Simulation summary

URuSb₂ (space group P4/nmm, no. 129) was studied in DFT (r2SCAN), where its density of electronic states at εF equals 0.68 per eV per atom.
Within DFT (r2SCAN), MgIn9Bi2 (space group P4/mmm) is found to have a spectral extent of optical hyperbolicity of 0.00 eV and an absorptive part ε2 of the interband dielectric function averaged from 800 to 2500 nm of 92.
Within DFT (r2SCAN), NaAl2O2(PO4) (space group C2/c) is found to have an Al NQCC (absolute value) of 5.96 MHz, a highest pure quadrupole resonance frequency of aluminum of 1.73 MHz, an electric field gradient Vzz at P of -0.22 ×10²¹ V/m² and an asymmetry parameter of the electric field gradient at P of 0.30.
Within DFT (r2SCAN), Sr₂HgO₂Br₂ (space group C2/m, no. 12) is found to have a Hg–O nearest-neighbor distance of 2.00 Å, a Sr–O nearest-neighbor distance of 2.43 Å and a Hg–Br nearest-neighbor distance of 3.32 Å.
La₃Ni₂Rh₄ (space group P1̄, no. 2) was studied in DFT (r2SCAN), where its mean net atomic charge of La from Bader analysis equals 1.29 e, its mean net atomic charge of Ni from Bader analysis equals -0.34 e and its mean net atomic charge of Rh from Bader analysis equals -0.80 e.
Within DFT (r2SCAN), Nb2RuPtSn2 (space group I-42d) is found to have an electron effective mass in the ab plane of 0.29 m_e and an electron effective mass along [001] of 0.27 m_e.
KMnCrCl5 (space group C2/c) was studied in r2SCAN+U+rVV10 shifted to the HSE06 gap, where its energy at which direct absorption first reaches 1 per micrometre equals 4.37 eV, its calculated absorption onset relative to the band gap equals 1.28 eV, its energy at which direct absorption first reaches 10 per micrometre equals 5.32 eV, its optical absorption coefficient for vertical transitions at a wavelength of 589 nm equals 0.00 per μm and its limiting efficiency of a 0.5-micrometre-thick solar cell based on the direct absorption spectrum equals 0.9 %.
Within DFT (r2SCAN), VRh₅In₄ (space group P4/mmm, no. 123) is found to have an enthalpy of formation of -0.5 eV per atom.
Within DFT (r2SCAN), Sr3Au4Ga2 (space group C2/m) is found to have an Au 5d orbital occupancy per atom of 9.7, an occupied Au 5d band center relative to the Fermi level of -4.70 eV, a Ga 4s orbital occupancy per atom of 1.6, an occupied Ga 4s band center relative to the Fermi level of -6.11 eV, a Ga 4p orbital occupancy per atom of 2.7 and an occupied Ga 4p band center relative to the Fermi level of -2.50 eV.
Within r2SCAN shifted to the HSE06 gap, T′-Sm₂CuO₄ is found to have a zero-frequency electronic refractive index of 2.24, an optical dielectric constant of 5.01, an index of refraction at 589 nm of 2.40, a zero-frequency electronic birefringence Δn(0) of 0.436, a birefringence at 589 nm of 0.625 and an energy at which direct absorption first reaches 1 per micrometre of 3.23 eV. Measurements on Sm2CuO4 (I4/mmm) find an electronic permittivity of 6.5 (single crystal, in the basal plane, 300 K, infrared reflectance).
Within DFT (r2SCAN), Sc10Ge3Si3 (space group P-62m) is found to have an enthalpy of formation of -0.9 eV per atom.
GaAlO₃ (space group R32, no. 155) was studied in DFT (r2SCAN), where its shear modulus equals 129 GPa, its Young's modulus E equals 330 GPa, its lateral contraction ratio ν equals 0.28, its density equals 5.30 g cm⁻³, its bulk modulus of elasticity equals 246 GPa and its universal anisotropy index A^U equals 0.23.
Ag₅Zn (space group Cm, no. 8) was studied in DFT (r2SCAN), where its ε″ (interband, 0.5 eV) equals 86, its ε″ (interband, 0.75 eV) equals 49, its ε″ (interband, 1 eV) equals 22, its ε″ (interband, 1.25 eV) equals 12, its ε″ (interband, 1.5 eV) equals 10 and its ε″ (interband, 2 eV) equals 5.4.
Cs₃Sm₂TbTe₆ (space group C2/m, no. 12) was studied in hybrid DFT (HSE06) (remark: 4f levels left out), where its calculated minimum direct energy gap equals 2.47 eV, its calculated electronic band gap Eg with SOC included equals 1.57 eV and its calculated Eg^dir (with SOC) equals 2.34 eV.
La2PdZn4Ga3 (space group P-4m2) was studied in DFT (r2SCAN), where its enthalpy of formation equals -0.6 eV per atom.
Within DFT (r2SCAN), ScZnGa (space group P6₃mc, no. 186) is found to have a Zn NQCC (absolute value) of 8.67 MHz, a highest pure quadrupole resonance frequency of zinc of 2.60 MHz, an electric field gradient Vzz at Ga of 4.25 ×10²¹ V/m², an asymmetry parameter of the electric field gradient at Ga of 0.00, a Ga NQCC (absolute value) of 17.6 MHz and a highest pure quadrupole resonance frequency of gallium of 8.78 MHz.